Calculated properties

Within DFT-r2SCAN, hexagonal close-packed Li is found to have a volume of 21 Å³/atom. Measurements on it find a volume of 21.34 Å³/atom (78 K, diffraction).
In substituting for Si (site 3 of 3) in TiSiC2 [P3m1] (11.1% In) was studied in DFT-PBEsol, where its lattice constant a equals 3.213 Å, its lattice constant c equals 15.94 Å, its mean distance from the doped site to its 4 nearest neighbours equals 2.193 Å and its change in volume per atom equals 2.533 %.
Within DFT-HSE06, a Cd-for-Al substitution (site 3 of 3) in lutetium aluminum nitride (LuAl3N4) [P3m1] (8.33% Cd substitution) (remark: doubtful) is found to have a computed widest gap near the Fermi level of 2.768 eV, a net spin moment of the cell of 1 μB and a largest spin moment on one atom of 0.235 μB.
Within rev-vdW-DF2, the (100) surface plane of hafnium oxide (HfO2) [P4_2/nmc] (16.2 Å thick layer) (remark: doubtful: it includes the strain energy of another functional's geometry) is found to have a surface energy of 1.6 J/m2.
Within PBE+D3(BJ), an isolated sheet of Bi4S3Se3 [C2/m] (1-layer-thick film) is found to have a mean distance to the nearest neighbour of 2.812 Å, a height between the outermost atoms of 6.962 Å, a lattice constant a of 4.061 Å and a lattice constant b of 7.036 Å.
a SnGeO4(100) slab [I-4m2] (5.8 Å thick layer) was studied in HSE06@PBE, where its computed smallest direct gap equals 3.245 eV.
Within DFT-PBEsol, Al substituting for Fe (next to 4 Co, 4 Fe and 4 Pt) in Fe3CoPtNi [P4mm] (8.33% Al) is found to have a lattice constant a of 2.656 Å, a lattice constant c of 10.05 Å, a mean distance from the doped site to its 12 nearest neighbours of 2.589 Å and a change in volume per atom of 0.381 %.
Within PW91, an isolated sheet of BiSb3Te6 [Cm] (2-layer-thick film) is found to have an electron affinity of 4.4 eV.
The (010) surface plane of iron cobalt boride (FeCoB2) [P2_1/m] (7.5 Å thick layer) was studied in DFT-PBE, where its mean distance to the nearest neighbour equals 1.932 Å, its distance between the film's outermost nuclei equals 5.932 Å and its shortest distance between two atoms equals 1.780 Å.
Within DFT-PBE, a P-for-B substitution (site 3 of 4) in iron cobalt boride (Fe3CoB4) [Pm] (25% P substitution) is found to have a density of states within about 0.4 eV of the Fermi level of 0.719 states/eV per atom, a spin polarisation near the Fermi level of -32.20 %, a net spin moment of the cell of 1.215 μB and a largest spin moment on one atom of 0.791 μB.
Within DFT-PBE, the (11-20) surface plane of manganese vanadium nitride (MnVN2) [R-3m] (7.2 Å thick layer) (remark: doubtful) is found to have a largest spin moment on one atom of 3.036 μB.
A neutral Al-site vacancy (next to 3 As and 1 P) in Al3AsP2 [P3m1] (simulation box of 24 atoms) was studied in DFT-r2SCAN, where its mean outward shift of the defect site's first shell of neighbours equals -0.056 Å and its largest shift of a host atom equals 0.059 Å.
Within DFT-r2SCAN, a baddeleyite-type TiO2(001) slab [P2_1/c] (7.5 Å thick layer) is found to have a surface energy of 0.9 J/m2. In the lab, TiO2 (rutile, P42/mnm) shows a mean surface energy of 2.2 J/m² (anhydrous surface).
An isolated sheet of 1T-SnS2 (2-layer-thick film) was studied in DFT-r2SCAN, where its ionization potential equals 7.1 eV. In the lab, SnS2 (P-3m1) shows an ionisation energy of 6.44 eV (single crystal, 300 K, slight surface contamination, possible band bending, XPS).
A sheet of HfSSe [P3m1] (1 layer) was studied in PET-OMat-S+D3(BJ) (machine-learned potential), where its cleavage energy equals 0.4 J/m2.
Within GFN1-xTB (tight binding), Si3CGe2 [Cm] is found to have a density of states within about 0.4 eV of the Fermi level of 0.059 states/eV per atom.